* FeGa2Si (space group P63/mmc), on the lattice of FeAl2Si: DFT (PBEsol) lowest Γ-point phonon frequency excluding acoustic modes (imaginary reported as negative) 93.48 1/cm
* ZnNi2Sc3 (space group P4/mmm): vdW-DF-cx density of states N(E) averaged over approximately E_F ± 0.2 eV 0.654 states/eV per atom
* VSeBr (space group P21/m), at 6 GPa: r2SCAN+D3(BJ) atomic volume 20 Å^3/atom
* baddeleyite-type NbNO (space group P2_1/c): B3PW91 calculated direct gap E_g,dir 3.227 eV; vs experiment: NbNO (P21/c): band gap 2.1 eV (film)
* AlCdPt2 (space group P4/mmm), using the Pt2CdZn cell parameters: r2SCAN meta-GGA average nearest-neighbor distance 2.671 Å, average distance from the Al site to its 12 nearest neighbors 2.699 Å
* Ag3BiS4 (space group C2/m): r2SCAN meta-GGA average distance from the S site to its 6 nearest neighbors 2.766 Å
* LiNbO2 (space group P63/mmc), +1% uniaxial strain along [11-20]: r2SCAN meta-GGA atomic volume 10 Å^3/atom; vs experiment: unstrained LiNbO2 (P63/mmc): volume 9.66 Å³/atom (diffraction)
* ordered Mg0.4Cd0.6S (space group R-3m): r2SCAN meta-GGA atomic volume 19 Å^3/atom
* L12 InPt3: DFT-LDA atomic volume 16 Å^3/atom; vs experiment: volume 15.86 Å³/atom (diffraction)
* Ga3Al2Bi5 (space group I-4m2): r2SCAN meta-GGA E_f 0.0 eV/atom
* TiCuZnAl (space group Pmmm), on the lattice of TiAuZnAl: r2SCAN meta-GGA density of states N(E) averaged over approximately E_F ± 0.2 eV 0.700 states/eV per atom, avg. Fermi velocity v_F 3.721 10⁵ m/s
* Rh3Ru (space group Pm-3m): r2SCAN meta-GGA lowest Γ-point phonon frequency excluding acoustic modes (imaginary reported as negative) 173.2 1/cm